Ga (space group Fm-3m); r²SCAN+D3(BJ); density of states within about 0.2 eV of the Fermi level 0.362 states/eV per atom; mean Fermi velocity 17.27 10⁵ m/s; energy relative to the Pa-3 structure -32.84 meV/atom
N2Se2Sr5 (space group C2/m, No. 12), P = 8 GPa; DFT-HSE06; longest distance from N to its first shell of neighbours 2.742 Å; change in volume -12.76 %
strontium molybdenum sulfide (SrMoS3) (space group Pm-3m, No. 221), P = 6 GPa; DFT-r2SCAN; volume 20.3 Å³ per atom
Mn-Fe-Ga compound Mn2FeGa (space group P4/mmm, No. 123); DFT-PBEsol (remark: without LO-TO splitting); highest zone-center phonon frequency 322 cm⁻¹
TiSn2NbS8 (space group P3m1); rVV10; density of states within about 0.4 eV of the Fermi level 0.309 states/eV per atom; shear modulus (Hill average) 23.85 GPa; Young's modulus (Hill average) 59.78 GPa; elastic constant C11 130.7 GPa; elastic constant C12 32.87 GPa; elastic constant C13 14.31 GPa
sodium aluminum selenide (NaAlSe2) (space group I-42d, No. 122), [110] axis strained uniaxially by +1.6%; DFT-r2SCAN; volume 26.1 Å³ per atom [lab value: unstrained NaAlSe2 (C2/c): volume 24.88 Å³/atom (diffraction)]
Er-Pt-Zn compound ErPt2Zn3 (space group P6/mmm, No. 191); PET-OMat-S (machine-learned potential) (remark: without LO-TO splitting); highest zone-center phonon frequency 254 cm⁻¹
B2InN3 (space group P63/m, No. 176); r²SCAN+rVV10; formation energy -0.67 eV per atom
C16H14IN3S2 (space group P1, No. 1); r²SCAN+D3(BJ); formation energy 0.00 eV per atom
Co3Al4 (space group I4/mmm); OFR2; density of states within about 0.2 eV of the Fermi level 0.393 states/eV per atom; spin polarisation near the Fermi level 1.02 %; largest spin moment on one atom 1.123 μB
Co-Ag-Cu-In compound Co2AgCu2In (space group P-6m2, No. 187); PBEsol+DMFT; largest lasting moment of a d shell in the paramagnet 1.299 μB; largest instantaneous moment of a d shell 1.725 μB; mass enhancement of the quasiparticles 3.660
As2In7P5 (space group I-4m2, No. 119), under biaxial strain of +1.5% in the (100) plane; DFT-r2SCAN; volume 27.0 Å³ per atom